r2SCAN predicts that Y₂CoRu₃Si₄ [P4̄m2] has a density of 6.74 g/cm³, an energy above competing phases of 14 meV/atom, a cohesive energy of 5.96 eV/atom and a states at Fermi level of 0.44 per eV per atom.

PBE predicts that Li5Sn [Cmcm] has a volume of 17.6 Å³/atom.

r2SCAN predicts that KEuPt2P2 [P-3m1] (remark: the magnetic order is undecided) has a net magnetic moment of 1.07 μB/atom.

r2SCAN+U predicts that AgNiF4 [C2/m] has a theoretical least direct gap of 0.61 eV.

an optimally tuned hybrid with spin-orbit coupling predicts that SrPa2O6 [Immm] has a theoretical band gap of 4.80 eV.

r2SCAN predicts that CsLuZnS₃ [Cmcm] has a formation energy of -1.75 eV/atom.

HSE06 gives Li₃NbO₄ [I4̄3m] a theoretical least direct gap of 5.65 eV, a density of 4.00 g/cm³ and an energy above competing phases of -31 meV/atom.

r2SCAN predicts that TbMg6Ru [P4/mmm] (remark: 4f moments left out) has a net magnetic moment of 0.00 μB/atom.

evGW0 from PBE gives rhombohedral Bi2Se3 [R-3m] a least direct gap by evGW0 of 0.81 eV. When it is measured, the band gap is 0.3 eV (quintuple-layer structure, ARPES).

r2SCAN predicts that HfMnP [Pnma] has a density of 10.23 g/cm³, an energy above competing phases of -86 meV/atom, a cohesive energy of 5.37 eV/atom and a states at Fermi level of 0.21 per eV per atom.

r2SCAN+rVV10 predicts that PbThCl₈ [Cm] has a volume of 34.5 Å³/atom.

HSE06 predicts that half-Heusler LiMgN has a formation energy of -0.67 eV/atom.

r2SCAN+rVV10 gives Zr₃Se₂S₄ [P3m1] a net magnetic moment of 0.00 μB/atom.

r2SCAN gives GaAlP2 [P-4m2] a net magnetic moment of 0.00 μB/atom.

r2SCAN predicts that GdTiSbO6 [P312] (remark: the magnetic order is undecided) has a largest atomic moment of 6.88 μB, a magnetisation of 0.71 T and a lead of parallel spins over the best other order of 0.0 meV per magnetic atom.

r2SCAN+rVV10 gives FeCr(BO3)2 [R32] a formation energy of -2.37 eV/atom.

r2SCAN+rVV10 predicts that K₂NaAs [P6₃/mmc] has a formation energy of -0.52 eV/atom.

PBEsol+DMFT at 600 K, paramagnetic gives Sr2VO3Cl [P4/nmm] (double counting: following, kelvin: 600) a gap of the paramagnet by DMFT of 0.6 eV, a paramagnet's largest lasting local moment along one axis by DMFT of 1.9 μB and a largest instantaneous local moment along one axis by DMFT of 2.14 μB.

r2SCAN predicts that LuZr2Pt2 [P42/mnm] has a formation energy of -0.97 eV/atom.

r2SCAN+U predicts that LiMnAsO₄ [Pc] (element: Li) has a mean binding energy of the Li of 4.20 eV per atom, a mean voltage for removing all the Li of 4.20 V, a swelling with the Li, against the emptied crystal of 7.2 %, an energy above rivals with all the Li removed of 166 meV per atom and an energy above rivals once emptied of Li of 166 meV per atom.

r2SCAN predicts that LaMnZnGe₂ [I4̄m2] has a formation energy of -0.60 eV/atom.

HSEsol predicts that Li₂CuP [P6₃/mmc] has a volume of 13.2 Å³/atom. In the lab, Li2CuP (P63/mmc) shows a volume of 13.67 Å³/atom (150 K, diffraction).

PBE gives EuRe₂B₆ [Cmmm] a density of 10.33 g/cm³, an energy above competing phases of 96 meV/atom, a cohesive energy of 6.47 eV/atom and a states at Fermi level of 0.24 per eV per atom.

r2SCAN+rVV10 gives ScCrBr₆ [P3̄1c] a volume of 28.4 Å³/atom.